Computed values

PET-OMAD-S (machine-learned potential) predicts that CaPb$_{3}$ (space group Pm-3m) has an average volume per atom of 29 Å³ per atom. Experiment gives CaPb3 (Pm-3m) a volume of 29.25 Å³/atom (diffraction).
HSE06@PBE gives LiYNCl (11-20) (space group R3m) (3.5-Å-thick slab) a theoretical minimum direct energy gap of 2.855 eV.
PBEsol gives rock salt tin antimonide (110) (12.9-Å-thick slab) a DOS within ~0.2 eV of E$_{F}$ of 0.432 states/eV per atom.
rev-vdW-DF2 predicts that HfPt$_{3}$Se$_{4}$Te$_{4}$ (space group P3m1) has a formation enthalpy of -0.5 eV per atom.
r²SCAN gives a Zn-for-Ga substitution in ScInGaN$_{3}$ (space group P3m1) (1/4 substitution) (remark: doubtful: it includes the strain energy of another functional's geometry) a substitutional energy of 2.3 eV.
PBEsol predicts that a 2D sheet of WMoS$_{2}$Te$_{2}$ (space group Cm) (1 monolayer) (remark: doubtful: it includes the strain energy of another functional's geometry) has a formation enthalpy of -0.4 eV per atom.
PBEsol gives LiPdAgIn (space group F-43m) (remark: without LO-TO splitting) a highest-frequency Γ mode without LO–TO splitting of 351 cm⁻¹.
r²SCAN predicts that WSiGe (010) (space group Pmmn) (4.0-Å-thick slab) has a theoretical energy band gap of 0.0 eV.